Calculated properties

- In3P2 [Pm]: r2SCAN+rVV10 formation energy -0.26 eV atom⁻¹
- γ-Be2(BO3)F: r²SCAN formation energy -3.01 eV atom⁻¹
- rhombohedral GeNbO4 [R-3m]: r²SCAN formation energy -2.01 eV atom⁻¹
- orthorhombic SrPtAs2O5 [Pnma]: r2SCAN+rVV10 formation energy -1.78 eV atom⁻¹
- Zn4CO [P1]: r²SCAN formation energy -0.45 eV atom⁻¹
- hexagonal LuOsPd [P63/mmc]: r²SCAN formation energy -0.29 eV atom⁻¹
- rhombohedral Mn8Si [R-3m]: r²SCAN formation energy -0.03 eV atom⁻¹
- orthorhombic CaRuSiSe5 [Pmmn]: r²SCAN formation energy -0.68 eV atom⁻¹
- tetragonal CuN3 (copper(I) azide) [I41/amd]: r2SCAN+rVV10 formation energy 0.56 eV atom⁻¹ [experiment: formation enthalpy = 281 kJ/mol]
- NiSi9 [R-3m]: r²SCAN formation energy -0.08 eV atom⁻¹
- K2Cu3O4 [C2/m]: r2SCANh formation energy -0.96 eV atom⁻¹
- monoclinic ordered ReBr0.5Cl3.5 [P2/c]: r2SCAN+rVV10 formation energy -0.83 eV atom⁻¹
- AgBiS [Pnma]: r2SCAN+rVV10 formation energy -0.08 eV atom⁻¹
- triclinic AgZn5C3 [P-1]: r²SCAN formation energy 0.04 eV atom⁻¹
- SrY2O4 [Pnma]: r²SCAN formation energy -3.63 eV atom⁻¹
- monoclinic Mn2MoO6 [Cm]: r2SCAN+U formation energy -1.82 eV atom⁻¹
- orthorhombic MgTaSbO6 [Cmmm]: r2SCAN+rVV10 formation energy -2.60 eV atom⁻¹
- calcite calcium carbonate: r²SCAN formation energy -2.43 eV atom⁻¹ [experiment: formation enthalpy = -1207.6 kJ/mol, or -2.5032 eV/atom (298 K)]
- RuPd3P5 [Cc]: r2SCAN+rVV10 formation energy -0.48 eV atom⁻¹
- triclinic Ga2V5S8 [P-1], without spin polarization: r²SCAN formation energy -0.90 eV atom⁻¹
- orthorhombic CoNiB [Ima2]: r²SCAN formation energy -0.19 eV atom⁻¹
- orthorhombic K2Ba2GaGe2 [Pmmn]: r²SCAN formation energy -0.46 eV atom⁻¹
- antiperovskite Mn3HgN [Pm-3m]: r²SCAN formation energy -0.33 eV atom⁻¹
- tetragonal BeF2 (beryllium fluoride) [I-42d]: r²SCAN formation energy -3.50 eV atom⁻¹ [experiment: BeF2 (phase not stated): formation enthalpy = -1026.8 kJ/mol (298 K)]